TaNbN2 (space group Pmm2); PET-OMat-S (machine-learned potential); cell volume per atom 11 Å³/atom
NiSi₂ (space group No. 225); PBEsol; cell volume per atom 13 Å³/atom; vs measured: volume 13.17 Å³/atom (diffraction)
ZnTe, pressure: 1 GPa; Stillinger-Weber (force field); cell volume per atom 28 Å³/atom; vs measured: ZnTe (F-43m) at ambient pressure: volume 28.22 Å³/atom (diffraction)
rock-salt ScAs (space group No. 225), (001) biaxial strain, ε = -1%; PBE; cell volume per atom 20 Å³/atom; vs measured: unstrained ScAs (Fm-3m): volume 20.39 Å³/atom (diffraction)
cubic Li3Bi (space group Fm-3m); PBEsol; cell volume per atom 19 Å³/atom
BeO (space group No. 136); PBEsol; cell volume per atom 7 Å³/atom; vs measured: volume 6.97 Å³/atom (diffraction)
B₂NAs (space group No. 115), uniaxial [110] strain of -3%; r2SCAN; cell volume per atom 9 Å³/atom
Li₂ZrN₂ (space group No. 164), (0001) biaxial strain, ε = -0.8%; MACE-MPA-0 (machine-learned potential); cell volume per atom 10 Å³/atom